compound; symmetry; system; measured; functional; calculated energy gap [eV]
Cd4Mg4S4Te3Se; I4/mmm; -; -; r2SCAN+D3(BJ); 0.00
FeCu2Al4; I4/mmm; (101) surface, 11.5 Å film; -; HSE06 hybrid DFT; 0.00
Li2K3CsSb2; Pm; -; -; HSE06 hybrid DFT; 1.38
Ca2Ag2SeTeF2; P4mm; -; -; HSE12; 1.97
IrSc6Sb2(10-10) slab; P-62m; film 19.8 angstroms in thickness; -; r2SCAN meta-GGA; 0.00
Al4Co5Ta; P4/mmm; -; -; PBEsol+SOC; 0.00
Sn2Pd4La(1 0 1) slab; I4/mcm; film 11.7 angstroms in thickness; -; HSE06 hybrid DFT; 0.00
strontium metaantimonate; C2/m; -; SrSb2O6 (P-31m): band gap = 5.0 eV (powder, optical); WC; 2.03
AlInPSb(11-20) slab; P3m1; film 6.3 angstroms in thickness; -; HSE06 hybrid DFT; 1.21
Sn2GaNb5(0 0 1) slab; C2/c; film 11.5 angstroms in thickness; bulk Sn2GaNb5 (I4/mcm): band gap = 0 eV (a metal, no gap); HSE06 hybrid DFT; 0.00
GaZn2AgS4(1 0 0) slab; I-42m; film 8.2 angstroms in thickness; -; HISS; 2.96
Ir2YB2(0 1 0) slab; Fddd; film 6.9 angstroms in thickness; -; HSE06 hybrid DFT; 0.00
YNi2In; P63/mmc; -; -; r2SCAN+rVV10; 0.00
Cu3YP2(11-20) slab; P-3m1; film 3.9 angstroms in thickness; -; HSE06 hybrid DFT; 0.90
Sn6AuPdSb2; -; (100) slab, approximately 12 Å thick, indexed in the ordered unit cell, with Bi on the outermost Sn sites; -; DFT-LDA; 0.00
Zn6Ca5Sr(0 1 0) slab; Cmmm; film 7.8 angstroms in thickness; -; HSE12; 0.00
Ag4La5; C2/m; -; -; HSE06 hybrid DFT; 0.00
Ge2SeTe(11-20) slab; R3m; film 6.1 angstroms in thickness; -; GW (G₀W₀@r2SCAN); 1.58
cubic lanthanum aluminum oxide; Pm-3m; -; LaAlO3 (perovskite, R-3c): band gap = 5.6 eV; HSE06 hybrid DFT; 4.88
FeMn2(0 0 1) slab; C2/c; film 7.8 angstroms in thickness; -; DFT (PBEsol); 0.00
Ru5WSc4(1 1 0) slab; P4/mmm; film 6.6 angstroms in thickness; -; HISS; 0.00
La2O(1 1 0) slab; P4/mmm; film 10.2 angstroms in thickness; -; r2SCAN meta-GGA; 0.00
RhIr3(1 1 1) slab; Pm-3m; film 4.4 angstroms in thickness; -; HSE06 hybrid DFT; 0.00
Ca3Ga2Ge4; C2/m; (010) surface, 4.1 Å film; -; HSE06 hybrid DFT; 0.32